Crystal & Space group & Case & experiment & Theory & Formation energy [eV per atom] \\
\hline
MgVO2 & P4/mmm & - & - & r²SCAN+U & -2.58 \\
CrTiO2N & Cc & - & - & PBEsol & -2.01 \\
Mg3Zr4NbN8 & R-3m & - & - & r2SCAN & -1.59 \\
NaSi2 & P4132 & - & - & r2SCAN & 0.10 \\
Zr6NbN8 & Cm & - & - & r2SCAN & -1.80 \\
K2Li2Ba4Ag4Po3Te9 & Pmm2 & - & - & PBEsol & -0.93 \\
TaWO4 & Cmmm & - & - & r²SCAN+U & -2.54 \\
Hf2TaC2P & P63mc & - & - & r2SCAN & -1.08 \\
PdSn2O6 & P42/mnm & - & - & r2SCAN & -1.37 \\
H2Se4O9 & P-1 & - & - & r²SCAN+rVV10 & -0.80 \\
La2Zr3N6 & C2/m & - & - & HSE06 & -1.55 \\
RbTe2O6 & C2/m & - & - & r2SCAN & -1.30 \\
ScAsS & P4/nmm & - & - & r2SCAN & -1.41 \\
MgPt & Pm-3m & NSP calculation & MgPt (P213): formation enthalpy = -157 kJ/mol, or -0.816 eV per atom (give or take 0.022, at 298 K, by solution calorimetry) & r²SCAN+rVV10 & -0.85 \\
delafossite copper scandium oxide & R-3m & - & - & r²SCAN+rVV10 & -2.62 \\
Ba4In2Te2Se5 & P4/mbm & - & - & r²SCAN+rVV10 & -1.73 \\